{"compound": "magnesium titanium oxide MgTiO3", "space_group": "I4/m, #87", "experiment": "MgTiO3 (R-3): formation enthalpy = -1570 kJ/mol (298 K, Kubaschewski's thermochemical tables)", "method": "SevenNet-0 (machine-learned potential)", "heat of formation [eV per atom]": -2.89}
{"compound": "MoN", "space_group": "Pnma", "experiment": "MoN (δ, hexagonal): bulk modulus = 345 GPa", "method": "SevenNet-0 (machine-learned potential)", "bulk modulus B0 [GPa]": 345}